PBE0@PBE gives tetragonal RbLiSe (space group P4/nmm) (-1.2% uniaxial strain parallel to [100]) a calculated band gap of 4.09 eV. mTASK predicts that tetragonal Pb2Hg2ZnTe5 (space group I-4m2) (in the unit cell of Cd2Hg2ZnTe5) (remark: doubtful) has a hole mass (harmonic mean over directions) of 1.478 m_e. PBEsol predicts that tetragonal Ti2MnFeIr2Al2 (space group P-4m2) has a density of 10.21 g/cm³, a mean distance to the nearest neighbour of 2.570 Å, a lattice constant a of 4.204 Å, a lattice constant c of 5.931 Å and a mean distance from the Ti site to its 8 nearest neighbours of 2.572 Å. PBEsol gives orthorhombic Sc2TiN3 (space group Cmmm) a density of states within about 0.4 eV of the Fermi level of 0.212 states/eV per atom, a shear modulus (Hill average) of 185.1 GPa, a Young's modulus (Hill average) of 441.4 GPa, a highest zone-centre vibration of the computed cell of 600.0 cm⁻¹, a Poisson's ratio (Hill average) of 0.193 and a longitudinal speed of sound in a polycrystal of 10.09 km/s. PBEsol gives rhombohedral common salt (space group R3m) ((11-20) in-plane biaxial strain of +1.5%) an electron effective mass of 0.48 m_e. AM05 predicts that hexagonal CrSnO2 (space group P63/mmc) (parallel spin alignment) has a magnetic moment of 0.75 μB/atom. PET-OMat-S (machine-learned potential) gives Hf3Zr3CoSb2 (space group P-62m) a formation energy of -0.56 eV/atom. r2SCAN+rVV10 predicts that orthorhombic Nb3W2Mo3 (space group Immm) has a volume of 16.4 Å³/atom. HSE06 predicts that ZnSb2O6 (space group C2/m) has an electron effective mass of 0.26 m_e. PBEsol predicts that tetragonal Ta8Hg (space group I4/mmm) (+0.8% uniaxial strain parallel to [110]) has a volume of 18.0 Å³/atom. vdW-DF predicts that Sb2O3 (space group P63mc) (at 12 GPa) has a calculated smallest direct gap of 0.868 eV. In experiments on Sb2O3 (Pccn) at ambient pressure, the band gap is 3.32 eV (powder, UV-Vis diffuse reflectance). HSE06 gives trigonal Na2AgF3 (space group P-3m1) a calculated band gap of 3.75 eV. LDA predicts that rhombohedral Sr8AuN4 (space group R-3m) ([11-20]–[0001] shear strain: +2.4%) has a density of states within about 0.4 eV of the Fermi level of 0.246 states/eV per atom, an energy relative to the unstrained cell of 0.491 meV/atom and a shear stress of 0.256 GPa. PET-MAD-S 1.6 (machine-learned potential) gives Rb4CsH5 (space group R-3m) a formation energy of -0.24 eV/atom. RPA@r2SCAN predicts that rhombohedral Sn2STe (space group R-3m) has a formation energy of -0.35 eV/atom. r2SCAN predicts that orthorhombic NiPdIn2 (space group Pmm2) ((001) in-plane biaxial strain of +1%) has a lattice constant a of 3.246 Å, a lattice constant b of 4.563 Å, a lattice constant c of 13.35 Å, a density of 9.942 g/cm³, a mean distance to the nearest neighbour of 2.726 Å and a shortest distance from Ni to its first shell of neighbours of 2.661 Å. PBEsol predicts that rhombohedral Sr2La2NiW2O12 (space group R-3m) (at a pressure of 20 GPa) has a volume of 11.0 Å³/atom. vdW-DF-cx predicts that Ti2CoRuSi2 (space group R3m) has a density of states within about 0.2 eV of the Fermi level of 0.701 states/eV per atom. LDA gives orthorhombic Ru3Ga2B2 (space group Cmmm) a density of states within about 0.2 eV of the Fermi level of 0.465 states/eV per atom. r2SCAN gives WNi4 (space group I4/m) a density of states within about 0.2 eV of the Fermi level of 0.869 states/eV per atom. OFR2 gives monoclinic TiPtTe4 (space group P2/m) a density of states within about 0.2 eV of the Fermi level of 0.559 states/eV per atom. r2SCAN gives monoclinic TlCuO (space group P21/m) a density of states within about 0.4 eV of the Fermi level of 0.135 states/eV per atom. HSEsol gives tetragonal Ti4NiAg (space group P4/mmm) ((110) in-plane biaxial strain of -2%) a volume of 15.0 Å³/atom. HSE12s predicts that trigonal Pt2Pb3 (space group P-3m1) has a density of states within about 0.2 eV of the Fermi level of 0.417 states/eV per atom.